Calculated properties

Q: What does GGA-PBEsol give for a (001) slab of InRuO4 (around 8 Å in thickness, indices relative to the ordered structure's axes) (remark: not the ground state)?
A: The WF is 5.52 eV.

Q: What does r²SCAN give for Au substituting for Hg in Cu2HgGeSe2Te2 [C2] (1 in 4)?
A: The DOS within ~0.4 eV of EF is 0.272 states/eV per atom.

Q: What does PET-OMat-S (machine-learned potential) give for the point defect Pb_Mg (4-fold site) in magnesium germanide [P31m, No. 157] (1 out of 18)?
A: The ΔE_sub is 1.27 eV.

Q: What does r²SCAN give for VAgCs2S4 (010) [Fddd, No. 70] (17.4 Å thin film)?
A: The calculated bandgap energy is 0.95 eV.

Q: What does GGA-PBEsol give for the point defect Hg_Al in AlCu3Ni4 [Pmm2, No. 25] (1 out of 4)?
A: The ΔE_sub is 2.11 eV.

Task: estimate the r²SCAN result for IrCuO3 [C2/m].
Answer: E_f -0.73 eV/atom

Task: estimate the HSE result for EuCaPBr [P2/m, No. 10].
Answer: highest spin moment of any atom 6.704 Bohr magnetons

Task: estimate the HSE result for the point defect Ga_Mg (site 1 of 2) in ordered MgHf0.5Zr0.5N2 [P2/m, No. 10] (1 out of 8).
Answer: ΔE_sub 2.92 eV

Task: estimate the PET-MAD-S 1.6 (machine-learned potential) result for Mo4W2Nb (110) [Fmmm, No. 69] (5.1 Å thin film).
Answer: surface energy γ 3.19 J m-2

Task: estimate the r²SCAN result for ordered Cs0.5Rb0.5Na2As0.5P0.5 [C2, No. 5].
Answer: electron effective mass m* 0.15 m_e

Q: What does mBEEF give for ordered Ga0.5Al0.5As (100) [Imm2, No. 44] (9.3 Å thin film) (remark: doubtful: it includes the strain energy of another functional's geometry)?
A: The surface energy γ is 0.27 J m-2.

Q: What does r²SCAN give for the neutral point defect v_Zr (site 2 of 2) in Ta4Zr3C7 [P-1, No. 2] (calculated in a cell of 42 atoms)?
A: The avg. 1NN radial relaxation around the defect (+ outward, − inward) is 0.103 Å and the largest displacement of a host atom is 0.119 Å.

Q: What does DD-RSH-CAM give for the point defect Si_Mg in ilmenite-type magnesium metagermanate (1 out of 8)?
A: The calculated largest energy gap near the Fermi level is 4.291 eV and the calculated ε(lowest unoccupied) − ε(highest occupied) is 3.601 eV.
In experiments on undoped MgGeO3 (Pbca), the optical gap is 5.68 eV (polycrystal, 295 K, diffuse reflectance).

Q: What does r2SCAN+D3(BJ) give for a two-dimensional (2D) nanosheet of titanium diselenide [P63/mmc, No. 194] (3 layers thick)?
A: The cleaving energy is 0.15 J m-2.

Q: What does r²SCAN give for NiPt2Co3Si3 (11-20) [P3m1, No. 156] (7.6 Å thin film) (remark: doubtful)?
A: The surface energy γ is 1.84 J m-2.

Q: What does BEEF-vdW give for the neutral point defect H_i in InSc2MgN [P4/mmm, No. 123] (30 atoms per supercell, pure elements as reference) (remark: doubtful: it includes the strain energy of another functional's geometry)?
A: The E_f is 0.33 eV.

Task: estimate the B1WC result for Ga2Ag2Se3Po [C2, No. 5].
Answer: calculated largest energy gap near the Fermi level 0.894 eV and calculated ε(lowest unoccupied) − ε(highest occupied) 0.894 eV

Task: estimate the LDA result for the point defect Ge_Si in AuTi4SiN2 [P-6m2, No. 187] (1 out of 4).
Answer: DOS within ~0.4 eV of EF 0.533 states/eV per atom

Q: What does MN15-L give for the point defect Te_Br (site 1 of 3) in sodium tetrabromogallate [Pnma, No. 62] (1 out of 16)?
A: The net spin magnetisation per cell is 1 Bohr magnetons and the highest spin moment of any atom is 0.522 Bohr magnetons.

Q: What does HSE give for ZrSrSb2O8 [Cmmm, No. 65]?
A: The calculated bandgap energy is 3.16 eV.

Task: estimate the HSE result for AuAgS2 [P21/c, No. 14].
Answer: unit cell dimension a 6.295 Å, lattice parameter b 8.922 Å, length of lattice vector c 6.469 Å and lattice parameter β (conventional cell) 109.6 degrees

Q: What does HSE12s give for the neutral point defect Ca_Sn in SnZnCa2 [P4/mmm, No. 123] (calculated in a cell of 32 atoms)?
A: The DOS within ~0.4 eV of EF is 0.347 states/eV per atom.

Task: estimate the r2SCAN+D3(BJ) result for CdK2Rb2P2 (11-20) [R-3m, No. 166] (11.6 Å thin film).
Answer: electron affinity 1.81 eV

Task: estimate the MACE-MPA-0 (machine-learned potential) result for the point defect Nb_Y in tetragonal yttrium dicarbide [I4/mmm, No. 139] (1 out of 8).
Answer: ΔE_sub 2.26 eV